First-principles data

We ran r²SCAN on monoclinic Cu16Fe8Si7PSe32 (C2) and found that its average volume per atom is 21.1 Å³/atom.
When monoclinic yttrium scandium oxide (YSc3O6) (P2_1/m) is calculated with r2SCAN+rVV10, the average volume per atom is 11.4 Å³/atom.
When monoclinic SrBiFeTiO6 (P2_1) is calculated with r2SCAN+U, the average volume per atom is 12.2 Å³/atom.
Measurements on Cu5(NH3)4(CN)6 (P21/c) find a volume of 11.46 Å³/atom (295 K, diffraction). We ran r2SCAN+rVV10 on monoclinic Cu5(NH3)4(CN)6 (P2_1/c) and found that its average volume per atom is 10.4 Å³/atom.
We ran HSEsol on MoBe8Sn4Si3As16 (I-4) and found that its average volume per atom is 20.2 Å³/atom.
We ran r2SCAN+rVV10 on monoclinic Ag2HgGeTe2S2 (C2) and found that its average volume per atom is 26.9 Å³/atom.
We ran r2SCAN+rVV10 on GeNbTe6 (P-1) and found that its average volume per atom is 29.4 Å³/atom.
Measurements on K2Te2 (P63/mmc) find a volume of 42.70 Å³/atom (diffraction). When hexagonal potassium telluride (K2Te2) (P6_3/mmc) is calculated with r²SCAN, the average volume per atom is 42.0 Å³/atom.
When orthorhombic strontium platinum silicide (SrPtSi2) (Cmcm) is calculated with r2SCAN+rVV10, the average volume per atom is 19.8 Å³/atom.
When orthorhombic Cu-Au-Ga compound CuAu4Ga (Cmmm) is calculated with r²SCAN, the average volume per atom is 16.1 Å³/atom.
We ran r2SCAN+rVV10 on La4Te2I3 (P-3m1) and found that its average volume per atom is 36.6 Å³/atom.
We ran r²SCAN on Y2GaAs (Cmcm) and found that its average volume per atom is 24.5 Å³/atom.
We ran r2SCAN+rVV10 on triclinic FeZn15Sn16Sb16As16 (P1) and found that its average volume per atom is 27.9 Å³/atom.
When Sr2HoBiO6 (P21/c) is calculated with GGA-PBEsol, the average volume per atom is 14.6 Å³/atom.
When monoclinic BiPd2SbS2 (P2_1) is calculated with r2SCAN+rVV10, the average volume per atom is 20.5 Å³/atom.
We ran r²SCAN on triclinic lead zirconium tantalum oxide (Pb15Zr16TaO48) (P1) and found that its average volume per atom is 14.6 Å³/atom.